Simulation summary

wurtzite GaP (P6_3mc) | GW (G0W0 from PBEsol) | computed band gap 2.09 eV [measured: GaP (P63mc): band gap = 2.19 eV (nanostructure, film, 10 K, photoluminescence excitation)]